Simulation summary

| crystal | space group | system | experiment | functional | result |
|---|---|---|---|---|---|
| tantalum chromium phosphide TaCrP8 | C2 | (001) in-plane biaxial strain of -1% | - | GGA-PBEsol | longest distance from P to its first shell of neighbours 2.472 Å; strain normal to the (001) plane 0.370 % |
| hafnium tin sulfide HfSn3S8 | I-42m | - | - | r²SCAN | volume 21.8 Å³ per atom |
| LiCH3O3 | Pna21 | at p = 1 GPa | - | r2SCAN+D3(BJ) | change in volume -4.214 % |
| gallium(II) sulfide | R-3m | - | GaS (3-layer polytype, R-3m): band gap = 2.55 eV (film, room-temperature photoluminescence) | HSE06@PBE | calculated band gap 2.32 eV |